* tetragonal AlAgGeSe4 (I-4): SCAN0 theoretical energy gap 3.4 eV; vs experiment: AlAgGeSe4 (phase not stated): band gap = 2.02 eV
* triclinic B2Al2NAs2P (P1): HISS theoretical energy gap 1.1 eV
* alpha-lithium antimonide: DFT (PBEsol) theoretical energy gap 0.4 eV; vs experiment: band gap = 1.0 eV (hexagonal, n-type)
* rhombohedral aluminum oxide (Al2O3) (R3m), -1.5% biaxial strain in the (0001) plane: r2SCAN meta-GGA theoretical energy gap 5.4 eV; vs experiment: unstrained Al2O3 (corundum (alpha), R-3c): optical gap = 8.8 eV (300 K, optical spectroscopy)
* Cs2Li3At5 (C2/m), +3.6% biaxial strain in the (100) plane, other dimensions held: HISS+SOC theoretical energy gap 3.1 eV
* orthorhombic PdRhWV (Pmmm): HSE06 hybrid DFT theoretical energy gap 0.0 eV
* monoclinic ordered Mo0.25W0.75 (P2/m), on the lattice of TiW3: HSE03+SOC theoretical energy gap 0.0 eV
* C15 Cr2Nb (Fd-3m), +1.6% uniaxial strain along [001]: LAK theoretical energy gap 0.0 eV